First-principles data

crystal & space group & case & method & remark & result & experimental value \\
\hline
L12 PdPt3 & - & - & SevenNet-l3i5 (machine-learned potential) & - & aggregate shear-wave velocity V_S 1.789 km/s; Debye characteristic temperature from elastic data 240.5 K & - \\
MgCN2 & R-3m, no. 166 & - & HSEsol & - & calculated minimum direct energy gap 5.753 eV & - \\
Cu & Fm-3m, no. 225 & +1% uniaxial strain along [111] & PET-OMat-S (machine-learned potential) & - & energy difference ΔE with respect to the unstrained lattice 0.711 meV/atom; applied uniaxial stress (σ > 0 for tension) 1.915 GPa & - \\
InGaN2 & P3m1, no. 156 & +2.4% biaxial strain in the (0001) plane & PBEsol & - & calculated band-gap energy 0.29 eV & In0.5Ga0.5N (alloy, wurtzite, P63mc): band gap = 1.75 eV (film, 295 K, optical absorption) \\
GeP3 & R-3m, no. 166 & on the lattice of SnP3 & PBEsol & - & bulk resistivity at room temperature 39.5 μΩ-cm & - \\
Pb2NH & R-3m, no. 166 & - & PBEsol & - & stiffness matrix element C13 39.83 GPa; stiffness matrix element C33 80.30 GPa; stiffness matrix element C44 28.36 GPa; Poisson's ratio (Hill) 0.292; v_L (polycrystal) 3.001 km/s; aggregate shear-wave velocity V_S 1.627 km/s & - \\
Al2BP3 & P3m1 & - & PET-OMAD-S (machine-learned potential) & without LO-TO splitting & highest optical phonon frequency at Γ 699 cm-1 & - \\
SnHfO4 & Cmmm, no. 65 & - & PBE & - & calculated minimum direct energy gap 2.387 eV & - \\